Calculations on Gd2ZnBi2 (space group Ibam) with PBE+U yield a net magnetic moment μ of 2.93 μB/atom. Calculations on Nb3VAs4Te4 (space group C2) (at 2 GPa) with HSE yield a net magnetic moment μ of 0.19 μB/atom. With GGA-PBEsol, we obtain for Mg5VO6 (space group C2/m) a net magnetic moment μ of 0.25 μB/atom. With GGA-PBEsol, we obtain for Cs2MnF6 (space group P-3m1) (+1% biaxial strain in the (0001) plane) a net magnetic moment μ of 0.33 μB/atom. Calculations on MnCr2PbSe6 (space group R3) with r²SCAN yield a net magnetic moment μ of 0.90 μB/atom. With GGA-PBEsol, we obtain for Pt3Ir2Co5 (space group P3m1) a net magnetic moment μ of 0.96 μB/atom. Calculations on CaMnF6 (space group C2/m) with HSE yield a net magnetic moment μ of 0.38 μB/atom. With LDA, we obtain for O'3-NaNiO2 (space group C2/m) a net magnetic moment μ of 0.25 μB/atom. With LDA, we obtain for Mn2CuGe (space group P4/mmm) (spins 90° spiral) a net magnetic moment μ of 0.00 μB/atom. With GGA-PBEsol, we obtain for YHfCoGe2 (space group I-4m2) a net magnetic moment μ of 0.05 μB/atom. With r²SCAN, we obtain for CeCuHf2N4 (space group Cmcm) (+1.6% biaxial strain in the (001) plane) a net magnetic moment μ of 0.09 μB/atom. With rSCAN, we obtain for MnFePtNi (space group P4mm) (remark: not the ground state) a net magnetic moment μ of 2.05 μB/atom. Calculations on MnNF (space group Pmn21) with GGA-PBEsol (remark: doubtful: it relaxed to a cell whose proportions differ from the given one's by over 8%) yield a net magnetic moment μ of 0.00 μB/atom. Calculations on Na2AuCoO4 (space group Pm) with PBEsol+SOC yield a net magnetic moment μ of 0.00 μB/atom. Calculations on VHf3S4Te4 (space group P3m1) (+1.2% shear strain between [11-20] and [0001]) with rVV10 yield a net magnetic moment μ of 0.10 μB/atom. Calculations on quaternary Heusler CrFeCoGe (space group F-43m) (+1.6% biaxial strain in the (001) plane, other dimensions held) with GGA-PBEsol yield a net magnetic moment μ of 0.75 μB/atom. In the lab, unstrained CrFeCoGe (F-43m) shows a saturation moment per atom of 0.7625 μB (polycrystal, 1.8 K, VSM).